Simulation summary

With r2SCAN meta-GGA, we obtain for bismuth oxide (Bi2O3) (P21/c, no. 14) a V/N of 16.9 Å³/atom. Measurements on Bi2O3 (P-421c) find a volume of 16.88 Å³/atom (diffraction).